Calculated properties

According to hybrid DFT (HSE06), Sr₂NbO₄ (space group No. 139) has a theoretical energy band gap of 0.00 eV.
At the DFT (r2SCAN) level, K₃Ag₂AuF₆ (space group No. 12) shows a theoretical energy band gap of 2.97 eV.
At the LC-ωPBE level, Pb₃Zn₂S₂Se₃ (space group No. 160) shows a theoretical energy band gap of 5.27 eV.
At the DFT (LDA) level, Hf₂CoPtGe₂ (space group No. 156) shows a theoretical energy band gap of 0.00 eV.
According to GFN1-xTB (tight binding), Ag₂HgBr₂I₂ (space group No. 1) (+0.75% biaxial strain in the (010) plane) has a theoretical energy band gap of 3.14 eV.
At the WC level, CsKSe (space group P42/mmc) shows a theoretical energy band gap of 1.61 eV.
According to hybrid DFT (HSE06), WMo₂Se₂Te₄ (space group No. 156) has a theoretical energy band gap of 0.87 eV.
At the r²SCAN+SOC level, Sr₂Hg₄AlInSi₂ (space group No. 5) shows a theoretical energy band gap of 0.00 eV.
According to B1WC, ScAlO₃ (space group No. 148) has a theoretical energy band gap of 6.08 eV.
At the hybrid DFT (HSE06) level, Cd₆S₂Te₃Se (space group No. 1) shows a theoretical energy band gap of 1.45 eV.
According to DFT (r2SCAN), NaLiGa₂S₄ (space group No. 82) has a theoretical energy band gap of 3.46 eV.
According to r²SCAN+D3(BJ), W₃SiGe₅ (space group No. 5) has a theoretical energy band gap of 0.00 eV.
At the HISS level, chalcopyrite CdSiAs₂ (+1% biaxial strain in the (100) plane) shows a theoretical energy band gap of 1.90 eV. In the lab, unstrained CdSiAs2 (I-42d) shows a band gap of 1.52 eV.
At the hybrid DFT (HSE06) level, GaPbIO₆ (space group No. 149) (+1% biaxial strain in the (0001) plane, other dimensions held) shows a theoretical energy band gap of 3.00 eV.
According to DFT (LDA), RbNa2Sc3Te6 (space group Cm) has a theoretical energy band gap of 0.50 eV.
According to DFT (LDA), ScTiZr6Cu4 (space group I4mm) (+2.4% biaxial strain in the (001) plane, other dimensions held) has a theoretical energy band gap of 0.00 eV.
According to hybrid DFT (HSE06), CdClI (space group P3m1) has a theoretical energy band gap of 3.01 eV.
According to hybrid DFT (HSE06), TiWZn₄ (space group No. 216) has a theoretical energy band gap of 0.00 eV.
According to r²SCANh, Cs3Rb5S4 (space group Pm) has a theoretical energy band gap of 3.04 eV.
According to M06-SX, SrPt₂ZnIn (space group No. 119) has a theoretical energy band gap of 0.00 eV.
At the hybrid DFT (HSE06) level, Zr₄PbGe (space group No. 74) shows a theoretical energy band gap of 0.00 eV.
According to SCAN0, BaAg₂SiS₄ (space group No. 23) has a theoretical energy band gap of 2.90 eV. In the lab, BaAg2SiS4 (I-42m) shows a band gap of 2.32 eV (powder, diffuse reflectance).
At the hybrid DFT (HSE06) level, CaPdIn₅ (space group No. 123) shows a theoretical energy band gap of 0.00 eV.
At the OFR2 level, TaNb₃PN₃ (space group No. 8) shows a theoretical energy band gap of 0.00 eV.
According to hybrid DFT (HSE06), D03 Fe₃Si (-2.4% uniaxial strain along [001]) has a theoretical energy band gap of 0.00 eV. When unstrained Fe3Si (Fm-3m) is measured, the band gap is 0 eV (metallic, no gap).
According to PBE0, Sr₃PN (space group No. 8) has a theoretical energy band gap of 1.76 eV.
According to DFT (r2SCAN), PdAgO₂ (space group No. 47) has a theoretical energy band gap of 0.00 eV.
At the DD-r²SCANH level, Ca2YAuO6 (space group Fm-3m) shows a theoretical energy band gap of 4.26 eV.
According to DFT (r2SCAN), Ba₂BeN₂ (space group No. 139) (+0.75% uniaxial strain along [100]) has a theoretical energy band gap of 1.13 eV.
At the MS-B86bl level, Ta2Si3C5 (space group P3m1) (-1.5% uniaxial strain along [0001]) shows a theoretical energy band gap of 0.00 eV.
According to hybrid DFT (HSE06), Sc₂InAlN₄ (space group No. 99) (+2.25% biaxial strain in the (001) plane, other dimensions held) has a theoretical energy band gap of 1.43 eV.
At the HSE06+D3(BJ) level, ZrSnPt₃Se₁₀ (space group No. 156) (at 1.5 GPa) shows a theoretical energy band gap of 0.00 eV.